DFT results

VS2 (vanadium(IV) sulfide) (space group P-3m1, #164) by DFT-LDA -> volume 15.4 Å³ per atom
Cu2ZnSnSe4 (space group I-42m), at 2 GPa by MACE-MPA-0 (machine-learned potential) -> volume 23.1 Å³ per atom; vs experimental value: Cu2ZnSnSe4 (I-42m) at ambient pressure: volume 22.93 Å³/atom (diffraction)
Zr7NiSi8 (space group Pm) by DFT (PBEsol) -> volume 16.9 Å³ per atom
Ba4PbSn5O15 (space group P4/mmm, #123) by PET-OMat-S+D3(BJ) (machine-learned potential) -> volume 14.3 Å³ per atom
WCr3Al2C2 (space group P3m1, #156) by DFT (PBEsol) -> volume 11.5 Å³ per atom
PrBi2O4I (space group P4/mmm, #123) by PET-OMat-S (machine-learned potential) -> volume 19.9 Å³ per atom; vs experimental value: volume 18.94 Å³/atom (diffraction)
RuNiCuAl3 (space group Amm2) by DFT-LDA -> volume 12.3 Å³ per atom
gamma-magnesium dihydride (space group Pbcn, #60), +2% (001) biaxial strain by DFT (PBEsol) -> volume 10.1 Å³ per atom; vs experimental value: unstrained MgH2 (P42/mnm): volume 10.27 Å³/atom (diffraction)
ZrSiC2 (space group P6_3mc, #186) by DFT (PBEsol) -> volume 13.1 Å³ per atom
HfSi5N8 (space group R-3m, #166) by PET-OMat-S (machine-learned potential) -> volume 9.4 Å³ per atom
PtIr2Al6 (space group Pmmm), +0.5% biaxial strain in the (001) plane by PET-OMAD-S (machine-learned potential) -> volume 17.1 Å³ per atom
Li9Tb2Co3As7 (space group P-6, #174) by DFT (PBE) -> volume 15.4 Å³ per atom
PbSnO2 (space group P4mm), +1% uniaxial strain along [110] by rev-vdW-DF2 -> volume 19.1 Å³ per atom
ZnSnN2 (zinc tin nitride) (space group Pmc2_1, #26) by LAK -> volume 13.9 Å³ per atom
CuBiCl4 (space group C2/m) by PBE+D3(BJ) -> volume 25.2 Å³ per atom
Ba2HfO4 (space group I4/mmm, #139), -3% [001] uniaxial strain by DFT (PBE) -> volume 16.9 Å³ per atom